Calculated properties

PdRu₃Hf₈ in #123; PET-OMat-S (machine-learned potential); polycrystalline shear modulus in the Voigt-Reuss-Hill approximation 60.64 GPa; polycrystalline Young's modulus (Hill) 159.5 GPa; elastic tensor component C11 263.2 GPa; elastic tensor component C12 83.06 GPa; elastic tensor component C13 105.4 GPa; elastic tensor component C33 190.6 GPa
Sn₂Rh in #64, ε_biax = -1% in the (010) plane; MACE-MPA-0 (machine-learned potential); energy relative to the unstrained structure 2.089 meV/atom; average of the two in-plane principal stresses (tension taken as positive) -1.641 GPa
Ga2AlN2P in P3m1; PET-OMat-S (machine-learned potential) (remark: without LO-TO splitting); highest-frequency Γ mode without LO–TO splitting 607 cm⁻¹
Ru3CoPtNi in P4mm; SevenNet-l3i5 (machine-learned potential); volume 13 A^3/atom
PbSb2O6-type MnSb₂O₆; PET-OMat-S (machine-learned potential); volume 13 A^3/atom; vs lab value: volume = 12.16 Å³/atom (298 K, diffraction)
Rh2Co in C2/m, +1.5% uniaxial strain along [010]; GGA-PBEsol; lattice parameter a 9.538 Å; b 2.691 Å; c-axis lattice parameter 6.162 Å; crystal density 11.48 g/cm^3; mean NN distance 2.552 Å; minimum distance from Rh to its nearest neighbors 2.541 Å
VTiSi in #129; GGA-PBEsol; wavenumber of the lowest-lying optical phonon at the Brillouin zone centre (negative if imaginary) 163.4 cm⁻¹
Ga₂Nb₂ZrHf in #123; r²SCAN; R(589 nm) 50.60 %; index of refraction at 589 nm 2.958; extinction coefficient k at 589 nm 2.879; index of refraction at 193 nm 2.042; extinction coefficient k at 193 nm 1.925
Hg₃Ni₂Zr in #191; r²SCAN; volume 19 A^3/atom
Al₆CuNiIr₂ in #38, at 5 gigapascals; vdW-DF-C09; density of electronic states g(E) within roughly 0.2 eV on either side of the Fermi level 0.329 states/eV per atom
OsAc₂NaSe₆ in #225; TPSS (remark: doubtful: it includes the strain energy of another functional's geometry); formation energy per atom -1.0 eV/atom
CsPo in #216; TASK; computed band gap 0.0 eV
SnCuRuSc in #216; RPA@r2SCAN; formation energy per atom -0.4 eV/atom
Ba4TiRu3O12 in R-3m; r²SCAN (remark: doubtful: the average over energy may be far from the value at the Fermi level itself, and can even change the other way); density of electronic states g(E) within roughly 0.4 eV on either side of the Fermi level 0.296 states/eV per atom; near-E_F spin polarization -51.69 %
MnPdCa in #74; GGA-PBEsol (remark: not the ground state; without LO-TO splitting); highest-frequency Γ mode without LO–TO splitting 249 cm⁻¹
CdCoFe in #194; r²SCAN; magnetic moment per atom 1.5 μ_B/atom
Ga₃Nb₄ in #191, uniaxial strain ∥ [11̄00]: -0.5%; PET-OMAD-S (machine-learned potential); energy relative to the unstrained structure 0.233 meV/atom; longitudinal stress in uniaxial tension (+) or compression (−) -0.906 GPa
IrAg₂Br₆ in #225; GGA-PBEsol; computed band gap 0.0 eV
C₁₀H₁₀Br₆IN₂P in #12, at 3 gigapascals; HSE06+D3; longest Br bond length in the first coordination shell 2.350 Å; ΔV/V_0 -16.66 %
Zn2Ge in Fm-3m; MACE-MPA-0 (machine-learned potential); polycrystalline shear modulus in the Voigt-Reuss-Hill approximation 6.58 GPa; polycrystalline Young's modulus (Hill) 19.04 GPa; elastic tensor component C11 62.20 GPa; elastic tensor component C12 59.68 GPa; elastic tensor component C44 16.37 GPa; Poisson's ratio (Voigt–Reuss–Hill average) 0.448
hemusite (MoSnCu₆S₈); GLLB-SC; computed band gap 1.5 eV
Zn₄SbP₃Cl₄ in #8; PET-OMAD-S+D3(BJ) (machine-learned potential); wavenumber of the lowest-lying optical phonon at the Brillouin zone centre (negative if imaginary) 48.46 cm⁻¹
ScPTe in P4/nmm, on the lattice of ScAsTe; HSE; computed band gap 0.0 eV
FeRhCaAsP in #44; MS2 (remark: doubtful: it includes the strain energy of another functional's geometry); formation energy per atom -0.7 eV/atom
Cd2CoC10N4O8H14Cl4 in P-1; PBEsol+SOC; highest spin moment of any atom 2.603 μB; maximum on-site orbital magnetic moment (absolute value) 0.131 μB
Ag₂ScSbS₄ in #10; PET-MAD-S 1.6+D3(BJ) (machine-learned potential); bulk elastic modulus 72 GPa
Ni₈Fe₂Mn in #12, uniaxial strain ∥ [100]: +1.2%; r²SCAN; magnetic moment per atom 1.3 μ_B/atom
Ni₂ZnLu₂ in #71; PBEsol+DMFT; largest long-lived d-shell local moment in the paramagnetic state 0.037 μB; maximum short-time (τ = 0) d-shell moment 0.994 μB; ratio of the quasiparticle effective mass to the band mass 1.099
WMo3VC5 in Amm2, -2% uniaxial strain along [001]; r²SCAN; volume 10 A^3/atom
AlScY₂O₆ in #12; HSE; electron band mass 0.87 mₑ
Zr2AlC MAX phase in P63/mmc; optB86b-vdW; density of electronic states g(E) within roughly 0.2 eV on either side of the Fermi level 0.344 states/eV per atom
ZnMg₂Se₂Te in #119, under +2.25% shear between [100] and [001]; GGA-PBEsol; energy relative to the unstrained structure 0.805 meV/atom; shear stress 0.428 GPa